## CsI3 (R-3m, no. 166)
r²SCAN+rVV10 results
mean atomic volume: 46 Å³ per atom
experimental value: CsI3 (Pnma): volume 47.45 Å³/atom (diffraction)